Calculated properties

With MACE-MPA-0 (machine-learned potential), we obtain for Gd4 O4 S1 Se1 (C2/m, #12) a bulk modulus of 110 GPa.
Calculations on Ni2 Sc1 Zr1 (Amm2, #38) with GGA-PBEsol yield a volume of 16.0 Å³/atom.
Calculations on ZrTiSe4Br4 (C2) with HSE06+D3(BJ) yield a volume of 25.0 Å³/atom.
With TM, we obtain for Pd2 Si2 Ta1 Ti1 (Amm2, #38) (remark: doubtful: it relaxed to a cell whose proportions differ from the given one's by over 8%) a formation energy of -0.44 eV/atom.
With GGA-PBEsol, we obtain for Be1 Cd1 Hg2 Te4 (I-4, #82) a hole mass (harmonic mean over directions) of 0.107 m_e, a shear modulus (Hill average) of 18.32 GPa, a Young's modulus (Hill average) of 48.50 GPa, a highest zone-centre vibration of the computed cell of 430.4 cm⁻¹, an energy of mixing from BeCd3Te4 and BeHg3Te4 in the I-42m structure of 1.001 meV/atom and a Poisson's ratio (Hill average) of 0.323.
Calculations on Au1 Ba1 In3 (I4mm, #107) (under biaxial strain of -2% in the (110) plane) with r²SCAN yield a density of states within about 0.2 eV of the Fermi level of 0.381 states/eV per atom, an energy relative to the unstrained cell of 6.225 meV/atom and a mean in-plane stress, positive in tension of -1.837 GPa.
With PET-MAD-S 1.6 (machine-learned potential), we obtain for Al1 Hf5 (Cmmm, #65) a lowest optical phonon at the zone centre (negative if imaginary) of 86.86 cm⁻¹.
With r²SCAN, we obtain for ordered Mo0.5W0.5O3 (P4/n, #85) a volume of 13.6 Å³/atom.
Calculations on Hf2 S4 Se1 Sn1 Te1 (Cm, #8) with r2SCAN+D3(BJ) (remark: without LO-TO splitting) yield a highest zone-center phonon of 319 cm-1.
With r²SCAN, we obtain for CsNa2Au3Br6 (C2/m) (remark: doubtful: two programs disagree under PBEsol) a lattice constant c of 8.198 Å and a β of the conventional cell of 106.6 °.
With r²SCAN, we obtain for Mg2 Pb1 S3 (P-3m1, #164) (+2% biaxial strain parallel to (0001), zero out-of-plane strain) an energy relative to the unstrained cell of 7.741 meV/atom and a mean in-plane stress, positive in tension of 2.984 GPa.
Calculations on Ca1 Cu2 O3 (Pmmn, #59) with r²SCAN yield a lattice constant a of 4.074 Å, a lattice constant b of 10.12 Å, a lattice constant c of 3.549 Å, a density of 4.885 g/cm³, a mean distance to the nearest neighbour of 1.926 Å and a mean distance from Ca to its 6 nearest neighbours of 2.374 Å. As measured, Ca1 Cu2 O3 (Pmmn) has a = 9.949 Å (orthorhombic buckled two-leg ladder, 10 K, Pmmn setting, neutron powder diffraction, on the paper's own axes).
Calculations on SbScSeSTe (Cm) with SevenNet-l3i5+D3(BJ) (machine-learned potential) yield a volume of 25.9 Å³/atom.
Calculations on NaLa2TaO6 (P21/c) with HSE yield a calculated band gap of 5.74 eV.
Calculations on B1 Ga3 N2 P2 (Pm, #6) with GGA-PBEsol yield a lowest optical phonon at the zone centre (negative if imaginary) of 89.84 cm⁻¹.
With rVV10, we obtain for S3 Se3 Sn1 Ti2 (P3m1, #156) a density of states within about 0.2 eV of the Fermi level of 0.205 states/eV per atom, a shear modulus (Hill average) of 21.84 GPa, a Young's modulus (Hill average) of 54.96 GPa, an elastic constant C11 of 114.5 GPa, an elastic constant C12 of 29.71 GPa and an elastic constant C13 of 15.70 GPa.
Calculations on Cd3 S2 Se1 (Immm, #71) (1 GPa) with HSE yield a lowest optical phonon at the zone centre (negative if imaginary) of 60.10 cm⁻¹.
With r²SCAN, we obtain for ordered Sn0.5Si2Ge1.5C (Imm2, #44) a lattice constant a of 3.537 Å, a lattice constant b of 18.50 Å, a lattice constant c of 5.290 Å, a density of 4.539 g/cm³ and a mean distance to the nearest neighbour of 2.093 Å.
With PET-OMat-S (machine-learned potential), we obtain for Fe1 Mn1 Sn1 Ta1 (F-43m, #216) a formation energy of -0.11 eV/atom.
Calculations on titanium monoaluminide (Pnma, #62) with GGA-PBEsol yield a density of states within about 0.2 eV of the Fermi level of 0.622 states/eV per atom, a shear modulus (Hill average) of 70.68 GPa, a Young's modulus (Hill average) of 177.5 GPa, an energy relative to the P4/mmm structure of 23.80 meV/atom, a Poisson's ratio (Hill average) of 0.256 and a longitudinal speed of sound in a polycrystal of 7.403 km/s. As measured, TiAl (P4/mmm) has a shear modulus of 66 GPa and a Young's modulus of 176 GPa. As measured, TiAl (γ, P4/mmm) has a Poisson's ratio of 0.238.
Calculations on magnesium monosulfide (F-43m, #216) with GGA-PBEsol yield a static dielectric constant of 6.7. In the lab, MgS (rock salt, Fm-3m) shows a static permittivity of 11.
Calculations on Bi1 Hf1 Zr1 (I4/mmm, #139) with GGA-PBEsol yield a density of states within about 0.2 eV of the Fermi level of 0.779 states/eV per atom, an elastic constant C11 of 112.1 GPa, an elastic constant C12 of 86.82 GPa, an elastic constant C13 of 89.01 GPa, an elastic constant C33 of 201.2 GPa and an elastic constant C44 of -5.41 GPa.
With r2SCAN+SOC, we obtain for ordered Sr0.5Ca0.5Ir2Ge2 (Cmmm, #65) a volume of 18.4 Å³/atom.
With GGA-PBEsol, we obtain for ordered Ga0.75Al0.25N (I-42m, #121) (under biaxial strain of -1.2% in the (001) plane) an energy relative to the unstrained cell of 2.775 meV/atom and a mean in-plane stress, positive in tension of -3.292 GPa.